Computed values

Task: estimate the r2SCAN result for LiLaTiNbO6 (F-43m).
Answer: calculated band gap E_g 0.00 eV

Q: What does PBE give for Sn6SiO8 (P63mc)?
A: The unit cell dimension a is 7.405 Å, the lattice parameter c is 12.06 Å, the crystal density is 5.036 g/cm3, the mean nearest-neighbour distance is 1.958 Å, the shortest bond length from Sn to its first coordination sphere is 2.092 Å and the distance from Sn to its farthest first-shell neighbor is 2.114 Å.
Experiment gives Sn6SiO8 (P63mc) a = 7.374, c = 11.96 Å (diffraction).

Q: What does PBEsol give for H2InFeS4 (Pm)?
A: The first-shell ⟨d⟩ at the S site is 2.095 Å.

Task: estimate the PET-OMat-S (machine-learned potential) result for berlinite (AlPO4) (P3221) (-1.5% uniaxial strain along [11-20]).
Answer: strain-induced change in total energy 0.644 meV/atom and σ (uniaxial, tension positive) -0.983 GPa

Task: estimate the PBEsol result for Fe3Sn (P63/mmc) (spins alternating (0001) planes).
Answer: crystal density 9.116 g/cm3 and mean nearest-neighbour distance 2.479 Å

Q: What does PBE give for KBiHf2O6 (Amm2) (+0.8% biaxial strain in the (001) plane)?
A: The V/N is 14.5 A^3/atom.

Q: What does MACE-MPA-0 (machine-learned potential) give for PtNiGeSi (Pmc21)?
A: The V/N is 14.5 A^3/atom.

Q: What does PBEsol give for ZnTiPt2 (Fm-3m) (on the lattice of LiTiPt2)?
A: The near-Fermi-level density of states (DOS, window half-width ≈ 0.2 eV) is 0.668 states/eV per atom and the mean Fermi velocity ⟨v_F⟩ is 4.521 10⁵ m/s.

Task: estimate the PBEsol result for GeSi9C2 (Pm).
Answer: V/N 16.3 A^3/atom

Q: What does PBE give for Ni2Al5 (R-3m) (+1.6% biaxial strain in the (0001) plane, other dimensions held)?
A: The near-Fermi-level density of states (DOS, window half-width ≈ 0.2 eV) is 0.393 states/eV per atom.

Task: estimate the PBE+D3 result for LiAuClI (Pmm2) (remark: doubtful: it includes the strain energy of another functional's geometry).
Answer: E_f -0.81 eV atom⁻¹

Task: estimate the PBEsol result for Sn3PtS7Se (R3m).
Answer: lowest q = 0 optical phonon frequency ν_opt (minus sign if imaginary) 62.53 cm⁻¹